Simulation summary

Li3CuMn2Te4 (space group P-42m)
functional: a test of r2SCAN's magnetic order (no splitting calculated)
mean altermagnetic spin-splitting energy calculated with the HSE06 hybrid functional: 0.000 eV

CsLuCd3Te5 (space group R3m)
functional: DFT-r2SCAN
volume per atom: 36.7 A^3/atom

CsAuTeO5 (space group C2/m)
functional: DFT-r2SCAN
volume per atom: 28.3 A^3/atom

Bi2O3 (space group P-3m1)
functional: r2SCAN+rVV10
volume per atom: 15.1 A^3/atom
experiment: Bi2O3 (P-421c): volume 16.88 Å³/atom (diffraction)

CoCu2Ga6 (space group I4/mmm)
functional: DFT-r2SCAN
shear modulus G: 38 GPa
elastic modulus (E): 101 GPa

Mn4As2Te (space group R-3m)
functional: r2SCAN+rVV10
volume per atom: 19.9 A^3/atom

V5F12 (space group P2)
functional: r2SCAN+U
volumetric mass density: 3.87 g/cc

wolframite-type ScTaO4
functional: DFT-r2SCAN
volume per atom: 11.7 A^3/atom

TlInS2 (space group I-4m2)
functional: DFT-r2SCAN
volumetric mass density: 6.04 g/cc
cohesive energy: 3.27 eV atom⁻¹

NaAlSe2 (space group I4/mcm)
functional: DFT-r2SCAN
volume per atom: 23.1 A^3/atom
experiment: NaAlSe2 (C2/c): volume 24.88 Å³/atom (diffraction)

Fr2KYCl6 (space group C2/m)
functional: r2SCAN0
calculated energy gap: 7.48 eV

K3Au3Sb2 (space group R-3m)
functional: HSEsol
calculated minimum vertical gap between the valence and conduction bands: 1.48 eV
calculated energy gap including spin-orbit interaction: 1.17 eV
volumetric mass density: 6.62 g/cc
decomposition energy (negative if stable): -34 meV per atom